Computed values

| Crystal | Space group | System | observed | Method | Remark | Result |
|---|---|---|---|---|---|---|
| Nb3Ru4Ag | I4/mmm | - | - | SevenNet-0 (machine-learned potential) | - | shear modulus (Hill average) 29.01 GPa; Young's modulus (Hill average) 82.79 GPa; elastic constant C11 237.3 GPa; elastic constant C12 154.5 GPa; elastic constant C13 174.4 GPa; elastic constant C33 218.6 GPa |
| NbRhSi | F-43m | - | - | RPA@r2SCAN | - | formation energy -0.63 eV per atom |
| ZrNbV4 | F-43m | uniaxially strained by +1% along [111], zero transverse strain | - | HSE06 | - | calculated band gap 0.00 eV |
| half-Heusler TiPtSn | - | - | - | HSE06 | doubtful: it includes the strain energy of another functional's geometry | formation energy -0.99 eV per atom |
| LiAgTe | Cmme | - | - | rSCAN | - | hole mass (harmonic mean over directions) 0.541 m_e |
| Y2CoPdC | P4/mmm | - | - | HSE06 | - | formation energy -0.52 eV per atom |
| Ge3Sn2S5Se5 | P3m1 | - | - | r2SCAN+D3(BJ) | - | formation energy -0.33 eV per atom |
| Sc2GeSb | R-3m | in the Sc2SnSb lattice | - | OFR2 | - | density of states within about 0.2 eV of the Fermi level 0.563 states/eV per atom; mean Fermi velocity 4.934 10⁵ m/s |
| V8Rh | I4/mmm | uniaxially strained by +2.4% along [001], zero transverse strain | - | HSE06 | - | density of states within about 0.2 eV of the Fermi level 0.788 states/eV per atom; energy relative to the unstrained cell 7.827 meV/atom; uniaxial stress, positive in tension 8.038 GPa |
| Ba2WO5 | Pnma | uniaxial strain ε = +3.6% along [100] | unstrained Ba2WO5 (Pnma): band gap 3.9 eV (powder, UV-vis diffuse reflectance) | PBEsol | - | calculated band gap 2.93 eV |
| Ti4TaAg3 | P4/mmm | - | - | WC | - | density of states within about 0.2 eV of the Fermi level 1.203 states/eV per atom |
| MgHgSn2As4 | I-4 | - | - | MGGAC | - | hole mass (harmonic mean over directions) 0.208 m_e |